- BaSiN₂ in Cmce: HSE06 calculated band gap 4.14 eV [experiment: optical gap = 4.1 eV (roughly, at an unstated temperature)]
- Ga₅As₃Te₃ in Cm: HSE06 calculated band gap 0.94 eV
- Pt₆Cu₅Sn in Immm: r2SCAN+rVV10 calculated band gap 0.00 eV
- RbThF₅ in C2/c: HSE06 calculated band gap 9.22 eV
- CaLaFeMoO6 in Pc: r2SCANh calculated band gap 0.88 eV
- InAlTe3 in Cc: HSEsol calculated band gap 1.60 eV
- Sc₂Te₃ in R-3c: HSE06 calculated band gap 1.05 eV
- RbGe in I41/acd: HSE06 calculated band gap 1.49 eV